{"formula": "AsIr₂S₂Sb(001) slab", "sg": "No. 4", "case": "film thickness 5.9 Å", "xc": "PBE", "EA [eV]": 4.4}
{"formula": "W4SeS7", "case": "neutral S vacancy (site 1 of 3) in a sheet, 36-atom cell", "xc": "PBE", "remark": "doubtful", "EA [eV]": 4.2}
{"formula": "Zn2SeS", "sg": "P3m1", "case": "(11-20) surface, 5.8 Å film", "xc": "PBEsol", "EA [eV]": 3.5}
{"formula": "AsP", "sg": "No. 5", "case": "sheet, 2L", "xc": "HSEsol", "EA [eV]": 4.0}
{"formula": "MgZnTe2", "sg": "P3m1", "case": "(11-20) surface, 8.9 Å film", "xc": "PW91", "EA [eV]": 3.5}
{"formula": "zinc(II) selenide (ZnSe)", "case": "(110)-oriented surface, film thickness 10.0 Å", "xc": "PBEsol", "EA [eV]": 3.9, "experimental value": "electron affinity = 4.12 eV ((110) face, photoemission ionisation energy minus band gap)"}
{"formula": "3C-silicon carbide(110) slab", "case": "H-passivated thin film, t = 7.7 Å", "xc": "HSE06@PBE", "EA [eV]": 2.7}
{"formula": "In4GaPAs4", "sg": "I-4m2", "case": "(100) surface, 4.2 Å film", "xc": "PBEsol", "EA [eV]": 3.9}
{"formula": "As₂BiGa₃(100) slab", "sg": "No. 119", "case": "film thickness 8.5 Å", "xc": "PBE", "EA [eV]": 4.0}
{"formula": "In₂SSe", "sg": "No. 160", "case": "sheet, 3L", "xc": "PBE", "remark": "doubtful", "EA [eV]": 5.1}
{"formula": "delafossite AgAlO2", "sg": "R-3m", "case": "(11-20) surface, 7.3 Å film", "xc": "PBEsol", "EA [eV]": 4.1}
{"formula": "GeO₄Si(110) slab", "sg": "No. 20", "case": "film thickness 15.2 Å", "xc": "PBE+D3(BJ)", "EA [eV]": 4.1}
{"formula": "Ge₃Si₂Sn(112̄0) slab", "sg": "No. 156", "case": "H-passivated thin film, t = 6.1 Å", "xc": "PBEsol", "EA [eV]": 3.1}
{"formula": "C₂HfSi(112̄0) slab", "sg": "No. 186", "case": "film thickness 8.3 Å", "xc": "HSE06@PBE", "EA [eV]": 2.4}
{"formula": "TiO2", "sg": "Pnma", "case": "(001) surface, 9.0 Å film", "xc": "PBE", "EA [eV]": 4.1, "experimental value": "TiO2 (rutile, P42/mnm): electron affinity = 3.9 eV (approximate)"}
{"formula": "zinc telluride (ZnTe)", "case": "(110)-oriented surface, film thickness 17.5 Å", "xc": "HSE06@PBE", "EA [eV]": 3.3, "experimental value": "ZnTe (zincblende, F-43m): electron affinity = 3.53 eV (300 K)"}
{"formula": "InO₃Sc(112̄0) slab", "sg": "No. 161", "case": "film thickness 10.7 Å", "xc": "vdW-DF-cx", "EA [eV]": 4.1}
{"formula": "Al₆C₃S₂Se", "case": "(10-10) film, approximately 10 Å in thickness, {11-20}-oriented in the parent hexagonal frame, gallium in place of the outermost aluminum", "xc": "PBE", "EA [eV]": 3.4}
{"formula": "Ge4Si", "sg": "C2/m", "case": "(100) surface, 11.4 Å film, hydrogen-capped", "xc": "LDA", "remark": "doubtful: the cell's symmetry or starting geometry may have kept it from a lower structure", "EA [eV]": 3.7}
{"formula": "hexagonal potassium antimonide(0001) slab", "case": "film thickness 21.4 Å", "xc": "LDA", "EA [eV]": 2.1, "experimental value": "K3Sb (hexagonal, P63/mmc): electron affinity = 1.6 eV (n-type photocathode)"}
{"formula": "SSeSn", "sg": "No. 164", "case": "sheet, 1-layer-thick film", "xc": "HSE06@PBE", "remark": "doubtful", "EA [eV]": 5.2}
{"formula": "AlAs₄Ga₃(010) slab", "sg": "No. 8", "case": "film thickness 10.2 Å", "xc": "HSE06@PBE", "EA [eV]": 4.0}
{"formula": "ClFHNa(112̄0) slab", "sg": "No. 160", "case": "film thickness 8.1 Å", "xc": "PW91", "EA [eV]": 2.0}
{"formula": "B1 magnesium telluride(110) slab", "case": "film thickness 8.4 Å", "xc": "PBEsol+D3(BJ)", "EA [eV]": 3.9}
{"formula": "ferroelectric orthorhombic zirconium oxide(100) slab", "case": "film thickness 10.5 Å", "xc": "RPBE", "EA [eV]": 3.5, "experimental value": "ZrO2 (phase not stated): electron affinity = 2.07 eV"}
{"formula": "Ga₈S₃Se₅", "case": "sheet", "xc": "r2SCAN", "EA [eV]": 3.6}
{"formula": "BaBrCuO₂Sr(112̄0) slab", "sg": "No. 160", "case": "film thickness 8.2 Å", "xc": "LDA", "EA [eV]": 1.8}
{"formula": "In2AlP2As", "sg": "P3m1", "case": "(11-20) surface, 4.1 Å film", "xc": "RPBE", "EA [eV]": 3.4}
{"formula": "3R-MoTe2", "sg": "R3m", "case": "sheet, 1 layer", "xc": "rev-vdW-DF2", "EA [eV]": 4.0, "experimental value": "MoTe2 (P63/mmc): electron affinity = 4.14 eV (film, 5.6 nm, UPS valence edge combined with the Tauc gap)"}
{"formula": "BrIIn₂", "sg": "No. 38", "case": "sheet, 1-layer-thick film", "xc": "LDA", "remark": "doubtful", "EA [eV]": 2.8}
{"formula": "BiInBr6", "case": "sheet, under +2.4% of biaxial strain in its plane", "xc": "HSE06", "EA [eV]": 3.8}
{"formula": "Hg2STe", "sg": "R3m", "case": "(11-20) surface, 8.8 Å film", "xc": "PBEsol", "EA [eV]": 4.5}